CsCdBr3 (Pm-3m): calculated and measured properties

Volume: calculated: PBE 35.37 Å³/atom | measured: 30.28 Å³/atom (diffraction)